NbN [Fm-3m] (at 10 GPa) was studied in DFT (PBEsol), where its theoretical band gap equals 0.00 eV. Experiment gives NbN (Fm-3m) at ambient pressure a band gap of 0 eV (a metal, no gap). Sn₂GeSiO₈ [Pm] (+1.5% biaxial strain in the (001) plane) was studied in SevenNet-l3i5 (machine-learned potential), where its E(ε) − E(0) equals 4.510 meV atom⁻¹ and its average in-plane stress (tensile positive) equals 4.486 GPa. Within DFT (PBEsol), Hf₄CN₃ [R3̄m] (+1% uniaxial strain along [0001]) is found to have an a-axis length of 3.191 Å, a lattice parameter c of 31.60 Å, a crystallographic density Dx of 13.73 g/cc, an average nearest-neighbour interatomic distance of 2.253 Å, a distance from nitrogen to the closest atom in its first coordination shell of 2.251 Å and a longest N bond length in the first coordination shell of 2.300 Å. Lu₃MnFe₂Sn₆ [Cmmm] was studied in DFT (PBE), where its a-axis length equals 5.844 Å, its lattice parameter b equals 19.46 Å and its lattice parameter c equals 8.924 Å. Within DFT (PBEsol), TaC [P6̄m2] (on the lattice of TaN) is found to have a density of states within about 0.2 eV of the Fermi energy of 0.753 states/eV per atom and a mean Fermi speed of 4.020 10⁵ m/s. Sc₂InAlN₄ [P4/mmm] was studied in PET-OMAD-S (machine-learned potential), where its Voigt–Reuss–Hill shear modulus equals 129.9 GPa, its isotropic Young's modulus in the Voigt–Reuss–Hill (VRH) scheme equals 318.5 GPa, its elastic constant C11 equals 409.0 GPa, its elastic constant C12 equals 81.68 GPa, its elastic constant C13 equals 116.6 GPa and its elastic constant C33 equals 304.7 GPa. Within DFT (PBEsol), InGa₅As₆ [P3m1] (-2% uniaxial strain along [0001]) (remark: doubtful: the gap is so narrow that the bands may be crossed or inverted) is found to have a theoretical minimum vertical band gap of 0.093 eV. Within DFT (PBE), hexagonal perovskite BaVS₃ is found to have a density of states within about 0.2 eV of the Fermi energy of 0.660 states/eV per atom, a spin polarisation of the electronic states near the Fermi level of 81.69 % and a maximum local spin moment of 0.777 μ_B. PbCuS₂ [P4/mmm] (on the lattice of PbCuSe2) was studied in DFT (LDA), where its density of states within about 0.2 eV of the Fermi energy equals 0.674 states/eV per atom and its mean Fermi speed equals 4.455 10⁵ m/s. WMoTe₄ [P3̄m1] (+1.6% biaxial strain in the (0001) plane, other dimensions held) was studied in rev-vdW-DF2, where its average nearest-neighbour interatomic distance equals 2.745 Å, its distance from tungsten to the closest atom in its first coordination shell equals 2.747 Å and its longest W bond length in the first coordination shell equals 2.748 Å. TiGeSi₂O₈ [P3m1] was studied in GW (G0W0 from PBE), where its theoretical minimum vertical band gap equals 7.104 eV. Within HSE06@PBE, InGa₄AlN₆ [Cm] (+2% biaxial strain in the (010) plane, other dimensions held) is found to have a theoretical minimum vertical band gap of 2.424 eV.